First-principles data

1. cubic Fe8Ir5Ru3 (Pm-3m): r²SCAN V/N 13 Å³/atom
2. triclinic F6NbV (P-1): r2SCAN+U+rVV10 V/N 13 Å³/atom
3. monoclinic K4O7P2 (Cm): r²SCAN V/N 17 Å³/atom
4. orthorhombic O2U (Immm): r²SCAN V/N 14 Å³/atom [experiment: O2U (Fm-3m): volume 13.63 Å³/atom (diffraction)]
5. rhombohedral Mn3O6Te (R-3): r2SCAN+rVV10 V/N 12 Å³/atom [experiment: volume 12.11 Å³/atom (293 K, diffraction)]
6. Co5Mo7N12 (P-31m): r²SCAN V/N 10 Å³/atom
7. tetragonal BeMnSc (P4122): r²SCAN V/N 15 Å³/atom
8. trigonal IrNaP2Pt (P3121): GGA-PBE V/N 19 Å³/atom
9. KNi2Sb2 (I4/mmm): r2SCAN+rVV10 V/N 22 Å³/atom
10. orthorhombic Al2La2NiY4 (Immm): r²SCAN V/N 28 Å³/atom
11. rhombohedral H11Mo9 (R-3m): r²SCAN V/N 8 Å³/atom
12. tetragonal AlCsS4Si (I-4): r2SCAN+rVV10 V/N 27 Å³/atom